With HSE06 hybrid DFT, we obtain for AgSc2Zn (space group Fm-3m) a density of states within about 0.2 eV of the Fermi level of 0.583 states/eV per atom and a mean Fermi velocity of 6.054 10⁵ m/s.
With PET-OMAD-S (machine-learned potential), we obtain for Au2HfIr (space group P4/mmm) a lowest optical phonon at the zone centre (negative if imaginary) of 97.53 cm⁻¹.
Calculations on AuCl3CsK3 (space group Pm-3m) with HISS+SOC yield a computed band gap of 4.36 eV.
With PET-OMAD-S (machine-learned potential), we obtain for C8Ge3Mo2Ti3 (space group P3m1) a volume of 12.5 Å³ per atom.
With r2SCAN meta-GGA, we obtain for HfZr3GeSi (space group C2) a density of states within about 0.4 eV of the Fermi level of 0.497 states/eV per atom, a highest zone-centre vibration of the computed cell of 325.3 cm⁻¹ and an energy of mixing from Hf4GeSi and Zr4GeSi in the I422 structure of 2.333 meV/atom.
Calculations on CuNiZr4 (space group P4/mmm) with OFR2 yield a density of states within about 0.2 eV of the Fermi level of 0.650 states/eV per atom.
In experiments on CuAlS2 (I-42d), the volume is 18.57 Å³/atom (diffraction). With DFT (PBEsol), we obtain for copper aluminium disulphide (space group P3m1) a volume of 16.1 Å³ per atom.
Calculations on GaLaSe2 (space group Pmc21) with r2SCAN meta-GGA yield an energy of formation of -1.59 eV per atom.
Calculations on Re4S4Te3Se (space group R3m) (+0.5% biaxial strain in the (0001) plane) with HSE06 hybrid DFT yield a computed smallest direct gap of 1.047 eV, an energy relative to the unstrained cell of 0.527 meV/atom and a mean in-plane stress, positive in tension of 0.953 GPa.
With DFT (PBEsol), we obtain for Ge3SiTe4Ti4 (space group I-42m) a computed band gap of 0.00 eV.
Calculations on CdF2Se2Sr2 (space group P-4m2) with PET-MAD-S 1.6 (machine-learned potential) yield a bulk modulus of 54 GPa.
Calculations on MgCdZn2 (space group I4/mmm) with HSE12 yield a density of states within about 0.2 eV of the Fermi level of 0.254 states/eV per atom.
With DFT (PBEsol), we obtain for Ag2Ga2STe3 (space group C2) a computed band gap of 0.38 eV.
Calculations on Ga2RhRu (space group P4/mmm) with DFT (PBEsol) yield a bulk modulus of 222 GPa.
Calculations on C3Ca2 (space group Pnnm) with PBEsol+D3(BJ) yield a volume of 16.1 Å³ per atom.
Calculations on Pt7Pd (space group Fm-3m) with DFT (PBEsol) yield a volume of 14.9 Å³ per atom.
Calculations on AuCl3Li4 (space group Pm-3m) with r2SCAN meta-GGA yield an energy of formation of -1.56 eV per atom.
When unstrained CuInO2 (3-layer polytype, R-3m) is measured, the highest zone-centre phonon is 678 cm⁻¹ (powder, Raman). Calculations on delafossite CuInO2 (space group R-3m) (+2.4% shear strain between [0001] and [1-100]) with r2SCAN meta-GGA (remark: without LO-TO splitting) yield a top optical phonon of 671 cm⁻¹.
With WC, we obtain for MoCd4 (space group Im-3m) (remark: without LO-TO splitting) a top optical phonon of 239 cm⁻¹.
With PET-OMAD-S (machine-learned potential), we obtain for CdInPTe (space group R3m) a volume of 29.4 Å³ per atom.
With HSE06 hybrid DFT, we obtain for Cl2Tl2Zn (space group I4/mmm) (in the HgTl2Cl2 lattice) a computed smallest direct gap of 3.007 eV.
Calculations on TaNb3Ni2 (space group Fmm2) with DFT-LDA (remark: doubtful: it includes the strain energy of another functional's geometry) yield an energy of formation of -0.18 eV per atom.
With DFT (PBEsol), we obtain for Cs3RbS2 (space group P-4m2) (external pressure of 0.5 GPa) a static permittivity of 6.8.
With r2SCAN meta-GGA, we obtain for AuCuHf (space group P4/nmm) a volume of 16.8 Å³ per atom.